{"compound": "CaTaO2N", "space_group": "Pmc21", "system": "(010) surface", "method": "r2SCAN", "specific surface energy [J m-2]": 1.16}
{"compound": "Cu5O2(PO4)2", "space_group": "P-1", "lab value": "volume = 11.35 Å³/atom (diffraction)", "method": "r2SCAN+U+rVV10", "mean atomic volume [Å³/atom]": 10.8}
{"compound": "PdBi3", "space_group": "Im-3", "system": "(100) surface", "method": "r2SCAN", "E_vac − E_F [eV]": 4.23}
{"compound": "epsilon-FeSi", "lab value": "shear modulus = 116.5 GPa (ultrasonic interferometry with synchrotron X-rays), Young's modulus = 310 GPa", "method": "r2SCAN+rVV10", "modulus of rigidity [GPa]": 138, "modulus of elasticity in tension [GPa]": 337}
{"compound": "Ba3YCr4(PO4)8", "space_group": "C2", "method": "r2SCAN+U", "ρ [g/cm^3]": 3.92, "energy above the lowest-energy combination of other phases [meV/atom]": 38}
{"compound": "Pd8Au2Te", "space_group": "C2/m", "system": "(112) surface", "method": "r2SCAN", "specific surface energy [J m-2]": 1.20}
{"compound": "FeCo6Si3", "space_group": "P21/m", "system": "(31-1) surface", "method": "RPBE", "remark": "relaxed again to an a axis 7% longer than its try's", "RPBE-calculated oxygen adsorption energy ΔE_O* [eV]": -0.46}
{"compound": "Mo", "space_group": "Im-3m", "lab value": "density = 10.2 g/cm³ (bc cubic, 293 K), cohesive energy = 6.83 eV per atom (sublimation energy)", "method": "r2SCAN", "ρ [g/cm^3]": 10.19, "energy above the lowest-energy combination of other phases [meV/atom]": 2, "cohesive energy (E_coh) [eV/atom]": 5.63, "total density of states (TDOS) at E_F [per eV per atom]": 0.55}
{"compound": "Mg2Ag5Sn", "space_group": "Pbam", "method": "r2SCAN", "ΔE_f [eV/atom]": -0.10}
{"compound": "tetradymite (Bi14Te13S8)", "system": "substitutional germanium on the bismuth site", "method": "the study of a defect in HSE06 (with r2SCAN+rVV10's lattice and size correction)", "E_C − E_D (HSE06) [eV]": 0.45, "HSE06 defect acceptor level above the VBM [eV]": 0.38, "deepest defect level from the nearest band edge (HSE06) [eV]": 0.38}
{"compound": "Cd2Zn2Te3Se", "space_group": "C2", "method": "r2SCAN+rVV10", "ρ [g/cm^3]": 5.73, "energy above the lowest-energy combination of other phases [meV/atom]": 23, "cohesive energy (E_coh) [eV/atom]": 2.61}
{"compound": "Ba2Hf3O8", "space_group": "C2/m", "system": "interstitial boron", "method": "r2SCAN", "E_b of one added B atom [eV]": -3.07, "change in cell volume induced by one extra boron atom [Å3]": 11.0, "net cell magnetic moment change ΔM for one added B atom [Bohr magnetons]": 1}
{"compound": "K4MgF6", "space_group": "R-3c", "method": "r2SCAN+rVV10", "magnetic moment [μB/atom]": 0.00}
{"compound": "Ni2CuSb", "space_group": "Fm-3m", "method": "r2SCAN", "ρ [g/cm^3]": 9.67, "energy above the lowest-energy combination of other phases [meV/atom]": 67, "cohesive energy (E_coh) [eV/atom]": 4.00, "total density of states (TDOS) at E_F [per eV per atom]": 0.47}
{"compound": "CuCdGaS3", "space_group": "C2221", "method": "HSE06", "calculated direct band gap [eV]": 1.93, "calculated E_gap with SO coupling [eV]": 1.92}
{"compound": "MgZrO3", "space_group": "R3c", "method": "evGW0 from r2SCAN", "evGW0 direct band gap [eV]": 7.64}
{"compound": "Sc7Ge2Te2", "space_group": "Imm2", "method": "r2SCAN", "ΔE_f [eV/atom]": -0.91}
{"compound": "Tb5Sb4Te", "space_group": "Immm", "method": "r2SCAN", "modulus of rigidity [GPa]": 42, "modulus of elasticity in tension [GPa]": 103}
{"compound": "AgCdInSe3", "space_group": "Cm", "system": "start: HSE06", "method": "G0W0@HSE06", "minimum direct energy gap E_g from HSE06-based G₀W₀ [eV]": 1.02, "minimum direct gap minus fundamental gap (G0W0 on HSE06) [eV]": 0.00}
{"compound": "Sb3TeS6", "space_group": "P21/m", "system": "(10-1) surface", "method": "r2SCAN+rVV10", "remark": "perhaps lowered by a distortion", "specific surface energy [J m-2]": 0.28}
{"compound": "La6TaO12", "space_group": "R-3", "method": "r2SCAN+rVV10", "ΔE_f [eV/atom]": -3.57}
{"compound": "Ag2C3S3", "space_group": "P-1", "system": "(111) surface", "method": "the study of adsorption in HSE06 (starting from r2SCAN's structures)", "remark": "at this coverage", "ΔE_H* (HSE06) [eV]": -0.184, "ΔE_ads(H) − ΔE_ads(CO) (HSE06) [eV]": 0.25}
{"compound": "Bi2GeO5", "space_group": "Cmc21", "lab value": "Bi2GeO5 (orthorhombic, Cmc21): optical gap = 3.35 eV (powder, nanostructure, from absorption edge near 370 nm, nanosheet microflowers, UV-vis diffuse reflectance)", "method": "r2SCAN+D4", "calculated energy gap [eV]": 3.01}
{"compound": "MgZr4N5", "space_group": "I4/m", "system": "(310) surface", "method": "r2SCAN", "remark": "on (310), next to N and Zr", "dissociative adsorption barrier of gas-phase H2 (r2SCAN) [eV]": 0.3, "energy barrier for H2 dissociation from the molecularly adsorbed state (r²SCAN) [eV]": 0.44, "transition-state energy E_TS for dissociative adsorption of H2 (r²SCAN) [eV]": 0.30, "energy of dissociatively adsorbed H2 with adjacent fragments, using the r²SCAN functional [eV]": -0.16}